{"formula": "HfZrNb2O8", "sg": "P-4m2", "xc": "GGA-PBE", "lattice constant a [Å]": 3.586, "lattice constant c [Å]": 10.32}
{"formula": "spinel cadmium selenochromite", "xc": "r²SCAN", "lattice constant a [Å]": 10.81, "lab value": "a = 10.731 Å (diffraction)"}
{"formula": "Ga8As7Sb", "sg": "Cm", "case": "In-for-Ga substitution (In_Ga) (site 4 of 8), 1 in 24", "xc": "GGA-PBEsol", "lattice constant a [Å]": 7.054, "lattice constant b [Å]": 4.073, "lattice constant c [Å]": 26.76, "mean distance from the doped site to its 4 nearest neighbours [Å]": 2.605, "change in volume per atom [%]": 0.852}
{"formula": "Hf4CN3", "sg": "Cmmm", "case": "Zr-for-Hf substitution (Zr_Hf) (next to 2 C and 4 N), 25% Zr", "xc": "r²SCAN", "lattice constant a [Å]": 6.458, "lattice constant b [Å]": 9.121, "lattice constant c [Å]": 3.226, "mean distance from the doped site to its 6 nearest neighbours [Å]": 2.306}
{"formula": "LiC", "sg": "Immm", "xc": "GGA-PBE", "lattice constant a [Å]": 3.626, "lattice constant b [Å]": 4.829, "lattice constant c [Å]": 5.366, "density [g/cm³]": 1.339, "mean distance to the nearest neighbour [Å]": 1.727, "mean distance from Li to its 7 nearest neighbours [Å]": 2.352, "lab value": "a = 3.652, b = 4.831, c = 5.434 Å (diffraction, on the paper's own axes), density 1.31 g/cm³ (orthorhombic, X-ray)"}
{"formula": "barium tin hafnium oxide (BaSnHf2O6)", "sg": "Pmm2", "case": "F-for-O substitution (F_O) (4-fold site), 16.7% F", "xc": "r²SCAN", "lattice constant a [Å]": 4.121, "lattice constant b [Å]": 8.252, "lattice constant c [Å]": 4.263, "mean distance from the doped site to its 2 nearest neighbours [Å]": 2.173, "change in volume per atom [%]": 1.143}
{"formula": "sodium lanthanum oxide", "sg": "I41/amd", "case": "Cd-for-Na substitution (Cd_Na), 1 in 8", "xc": "GGA-PBE", "lattice constant a [Å]": 4.818, "lattice constant c [Å]": 11.68, "mean distance from the doped site to its 4 nearest neighbours [Å]": 2.517, "change in volume per atom [%]": 1.279}
{"formula": "Sn4SSeTe2", "sg": "P-1", "xc": "GGA-PBEsol", "lattice constant a [Å]": 4.298, "lattice constant b [Å]": 7.395, "lattice constant c [Å]": 7.436, "density [g/cm³]": 6.271, "mean distance to the nearest neighbour [Å]": 2.969, "mean distance from Sn to its 6 nearest neighbours [Å]": 3.034}
{"formula": "Hf4N3", "sg": "I4/mmm", "xc": "r²SCAN", "lattice constant a [Å]": 4.515, "lattice constant c [Å]": 9.088}
{"formula": "Ga3PAsSb", "sg": "P3m1", "case": "Te-for-Sb substitution (Te_Sb), 1 in 4", "xc": "GGA-PBE", "lattice constant a [Å]": 4.143, "lattice constant c [Å]": 10.15, "mean distance from the doped site to its 4 nearest neighbours [Å]": 2.731, "change in volume per atom [%]": 1.358}
{"formula": "Ge2SiN4", "sg": "R3m", "case": "In-for-Si substitution (In_Si) (6-fold site), 1 in 4", "xc": "GGA-PBEsol", "lattice constant a [Å]": 5.789, "lattice constant c [Å]": 14.21, "mean distance from the doped site to its 6 nearest neighbours [Å]": 2.151, "change in volume per atom [%]": 4.603}
{"formula": "barium strontium hafnium oxide (BaSrHf2O6)", "sg": "P4/mmm", "xc": "r²SCAN", "lattice constant a [Å]": 4.134, "lattice constant c [Å]": 8.268, "density [g/cm³]": 7.965, "mean distance to the nearest neighbour [Å]": 2.229, "mean distance from Ba to its 12 nearest neighbours [Å]": 2.948}
{"formula": "Sr2HfRuO6", "sg": "I4/m", "xc": "GGA-PBE", "lattice constant a [Å]": 5.685, "lattice constant c [Å]": 8.131}
{"formula": "W2MoGe2Si4", "sg": "Cm", "xc": "GGA-PBEsol", "lattice constant a [Å]": 8.564, "lattice constant b [Å]": 3.232, "lattice constant c [Å]": 9.719}
{"formula": "Ge3Si", "sg": "P63mc", "xc": "GGA-PBEsol", "lattice constant a [Å]": 3.964, "lattice constant c [Å]": 13.02, "density [g/cm³]": 4.611, "mean distance to the nearest neighbour [Å]": 2.425, "shortest distance between two atoms other than H [Å]": 2.419}
{"formula": "Ag2AlGaAs2I2", "sg": "C2", "xc": "GGA-PBEsol", "lattice constant a [Å]": 8.617, "lattice constant b [Å]": 12.01, "lattice constant c [Å]": 6.108, "density [g/cm³]": 5.281, "mean distance to the nearest neighbour [Å]": 2.494, "β of the conventional cell [°]": 134.6}
{"formula": "beta1-NiZn", "xc": "GGA-PBE", "lattice constant a [Å]": 2.710, "lattice constant c [Å]": 3.279, "density [g/cm³]": 8.553, "mean distance to the nearest neighbour [Å]": 2.522, "shortest distance between two atoms [Å]": 2.522, "lab value": "a = 2.747, c = 3.178 Å (tetragonally distorted CsCl type)"}
{"formula": "lanthanum aluminum telluride (LaAlTe3)", "sg": "I-4m2", "xc": "GGA-PBEsol", "lattice constant a [Å]": 4.391, "lattice constant c [Å]": 18.72, "density [g/cm³]": 5.048, "mean distance to the nearest neighbour [Å]": 2.837, "shortest distance between two atoms [Å]": 2.658}
{"formula": "Mo-Ir-Pt compound Mo4IrPt3", "sg": "Pmm2", "case": "Ta-for-Mo substitution (Ta_Mo) (site 4 of 4), 25% Ta", "xc": "LDA", "lattice constant a [Å]": 2.737, "lattice constant b [Å]": 4.452, "lattice constant c [Å]": 9.761, "mean distance from the doped site to its 12 nearest neighbours [Å]": 2.769, "change in volume per atom [%]": 1.757}
{"formula": "Hf2SeTe3", "sg": "P3m1", "case": "Sb-for-Te substitution (Sb_Te) (site 3 of 3), 1 in 12", "xc": "r2SCAN+rVV10", "lattice constant a [Å]": 3.876, "lattice constant c [Å]": 13.78, "mean distance from the doped site to its 3 nearest neighbours [Å]": 2.816, "change in volume per atom [%]": 0.979}
{"formula": "Mg-Al compound MgAl2", "sg": "Cmcm", "case": "Ni-for-Al substitution (Ni_Al) (next to 6 Al and 6 Mg), 1 in 24", "xc": "GGA-PBE", "lattice constant a [Å]": 4.088, "lattice constant b [Å]": 12.75, "lattice constant c [Å]": 4.219, "mean distance from the doped site to its 12 nearest neighbours [Å]": 3.003, "change in volume per atom [%]": -0.207}
{"formula": "elemental sodium", "sg": "Pm-3n", "xc": "GGA-PBE", "lattice constant a [Å]": 6.689, "density [g/cm³]": 1.020, "mean distance to the nearest neighbour [Å]": 3.443, "mean distance from Na to its 12 nearest neighbours [Å]": 3.824, "lab value": "Na (β, bcc, Im-3m): density 0.97 g/cm³ (293 K)"}
{"formula": "titanium vanadium oxide (Ti5VO10)", "sg": "Amm2", "xc": "GGA-PBEsol", "lattice constant a [Å]": 9.834, "lattice constant b [Å]": 3.783, "lattice constant c [Å]": 9.707}
{"formula": "niobium tin sulfide (NbSn2S6)", "sg": "P-3m1", "xc": "PBE+D3(BJ)", "lattice constant a [Å]": 3.557, "lattice constant c [Å]": 17.29}
{"formula": "Al2AsSb", "sg": "R3m", "case": "Zn-for-Al substitution (Zn_Al) (next to 3 As and 1 Sb), 1 in 16", "xc": "GGA-PBEsol", "lattice constant a [Å]": 4.160, "lattice constant c [Å]": 41.30, "mean distance from the doped site to its 4 nearest neighbours [Å]": 2.516, "change in volume per atom [%]": -0.548}
{"formula": "In4SbP3", "sg": "P-43m", "case": "N substituting for P, 1 in 12", "xc": "r²SCAN", "lattice constant a [Å]": 6.009, "mean distance from the doped site to its 4 nearest neighbours [Å]": 2.251, "change in volume per atom [%]": -2.849}
{"formula": "NbW3Se8", "sg": "Pmm2", "case": "Bi substituting for W (site 3 of 3), 1 in 6", "xc": "PBE+D3(BJ)", "lattice constant a [Å]": 3.419, "lattice constant b [Å]": 12.45, "lattice constant c [Å]": 5.925, "mean distance from the doped site to its 6 nearest neighbours [Å]": 2.768, "change in volume per atom [%]": 4.861}
{"formula": "rocksalt lithium chloride", "sg": "Fm-3m", "xc": "r²SCAN", "remark": "doubtful", "lattice constant a [Å]": 5.074, "mean distance to the nearest neighbour [Å]": 2.537, "mean distance from Li to its 6 nearest neighbours [Å]": 2.537, "lab value": "a = 5.14 Å (rock-salt, 323 K, salt in PDMS foam, dry N2, partly dehydrated, in situ XRD)"}
{"formula": "cadmium zinc oxide (CdZnO2)", "sg": "Pmn21", "case": "Fe-for-Zn substitution (Fe_Zn), 1 in 8", "xc": "GGA-PBEsol", "lattice constant a [Å]": 3.372, "lattice constant b [Å]": 6.095, "lattice constant c [Å]": 5.340, "mean distance from the doped site to its 4 nearest neighbours [Å]": 1.904, "change in volume per atom [%]": 0.429}
{"formula": "indium aluminum antimonide (InAlSb2)", "sg": "R3m", "case": "Cd-for-In substitution (Cd_In), 1 in 7", "xc": "GGA-PBEsol", "lattice constant a [Å]": 4.461, "lattice constant c [Å]": 21.99, "mean distance from the doped site to its 4 nearest neighbours [Å]": 2.753, "change in volume per atom [%]": -0.471}
{"formula": "Pb3SSeTe", "sg": "P3m1", "xc": "GGA-PBE", "lattice constant a [Å]": 4.427, "lattice constant c [Å]": 10.85, "density [g/cm³]": 7.758, "mean distance to the nearest neighbour [Å]": 3.094, "shortest distance between two atoms [Å]": 3.037}
{"formula": "Na-Li-Pt compound NaLiPt4", "sg": "F-43m", "xc": "GGA-PBE", "lattice constant a [Å]": 7.510}